Calculated properties

[MEAM (force field)] Co3Pd2 in #139: G_H = 138.5 GPa, VRH Young's modulus = 352.4 GPa, stiffness matrix element C11 = 421.5 GPa, stiffness matrix element C12 = 185.0 GPa, stiffness matrix element C13 = 151.7 GPa, stiffness matrix element C33 = 504.5 GPa
[GGA-PBEsol] TiNbVTaO8 in #6: formation enthalpy = -2.79 eV/atom
[GGA-PBEsol] Sc4In2GaAlN8 in Cm: cell volume per atom = 11.0 Å^3/atom
[GGA-PBEsol] Ni2AuBi in #225: electronic density of states near the Fermi level (within about 0.2 eV) = 0.540 states/eV per atom, mean magnitude of the group velocity on the Fermi surface = 5.282 10⁵ m/s
[MACE-MPA-0 (machine-learned potential)] RuMnO4 in #65 (remark: without LO-TO splitting): top zone-centre optical mode = 538 cm-1
[LDA] brookite (titanium dioxide), (010)-oriented surface, film thickness 13.8 Å: electron affinity = 5.88 eV; vs lab value: TiO2 (phase not stated): electron affinity 3.9 eV
[GGA-PBEsol] Cd2AsP3 in #5, H_i×, relative to the pure elements, supercell of 24 atoms (remark: doubtful): formation enthalpy = 0.97 eV
[HSEsol] PbSi3C4 in P3m1, (11-20) surface, 8.1 Å film: theoretical energy band gap = 0.79 eV
[GGA-PBEsol] InGaSb2, (11-20) film, about 9 Å thick, with P for the outermost Sb: valence band maximum below the vacuum level = 4.99 eV
[rVV10] W4S3Te5 in #156: unit-cell edge length a = 3.445 Å, lattice parameter c = 27.10 Å
[GGA-PBEsol] CoAg2Sn2 in P-6m2, (11-20) surface, 8.8 Å film: electronic density of states near the Fermi level (within about 0.2 eV) = 0.637 states/eV per atom
[r²SCAN] rhombohedral Bi2Se3 in R-3m, sheet, 1 layer: theoretical minimum direct band gap = 1.544 eV; vs lab value: Bi2Se3 (tetradymite-type, 6 quintuple layers, R-3m): optical gap 0.5 eV (few layers, film, 6 layers, optical absorption)
[PW91] Mg3Sn, slab model of the (0001) surface, thickness ≈ 13 Å, In substituted for the outermost Mg: electron work function = 3.95 eV
[GGA-PBE] rock-salt strontium telluride in #225: cell volume per atom = 38.0 Å^3/atom
[r²SCAN] α-Ga2O3 in R-3c, (0001) surface, 4.5 Å film: electron affinity = 3.44 eV; vs lab value: Ga2O3 (C2/m): electron affinity 4 eV
[vdW-DF-cx] wurtzite SnC in P63mc, (11-20) surface, 3.5 Å film, hydrogen-capped: theoretical energy band gap = 3.88 eV